AlIn2As3 (space group I-4m2), biaxially strained by -1.2% in the (110) plane
functional: PET-OMat-S (machine-learned potential)
remark: without LO-TO splitting
highest-frequency Γ mode without LO–TO splitting: 334 cm^-1

As2TaOsO8 (space group I-4)
functional: DFT-PBE
net spin moment: 0.06 Bohr magnetons per atom

YSc2In2N5 (space group R3m), +3% biaxial strain in the (0001) plane
functional: PET-MAD-S 1.6 (machine-learned potential)
total energy per atom referenced to zero strain: 27.30 meV per atom
average in-plane stress (σ_xx + σ_yy)/2 (tensile > 0): 11.20 GPa

Zn5HgS6 (space group P3m1)
functional: PBE0
calculated minimum direct band gap: 2.604 eV

SnGa8GeO16 (space group P-1)
functional: DFT-PBEsol
calculated band-gap energy: 2.18 eV

GaY3N4 (space group P3m1), under an applied pressure of 8 GPa
functional: PBE0@PBE
calculated minimum direct band gap: 2.333 eV

NbTaO4 (space group Cmmm)
functional: SevenNet-0 (machine-learned potential)
atomic volume: 12.1 Å³/atom

Si2C (space group Fd-3m)
functional: DFT-PBE
density of states N(E) averaged over approximately E_F ± 0.4 eV: 0.263 states/eV per atom

InCuI4 (space group R-3m), biaxially strained by +3% in the (0001) plane
functional: PBE+D3(BJ)
unit cell dimension a: 4.209 Å
lattice constant c: 76.31 Å
crystallographic density D_x: 5.838 g/cm³
mean nearest-neighbour distance: 2.960 Å
minimum first-shell distance around In: 3.079 Å
longest In–neighbour distance in the first coordination sphere: 3.079 Å

Nb3Sb (space group Pm-3n)
functional: DFT-PBE
remark: without LO-TO splitting
highest-frequency Γ mode without LO–TO splitting: 232 cm^-1
experiment: highest zone-centre phonon = 264.6 cm⁻¹ (single crystal, 33 K, Raman scattering)

InTe (space group P-6m2), +1.5% biaxial strain in the (0001) plane, other dimensions held
functional: DFT-r2SCAN
calculated minimum direct band gap: 0.378 eV
experiment: unstrained InTe (I4/mcm): band gap = 0.22 eV (polycrystal, optical absorption)

Sc2O3 (scandium oxide) (space group R3m), +2.4% [11-20] uniaxial strain, lateral dimensions fixed
functional: DFT-PBEsol
mean nearest-neighbour distance: 2.054 Å
minimum first-shell distance around Sc: 1.985 Å
longest Sc–neighbour distance in the first coordination sphere: 2.286 Å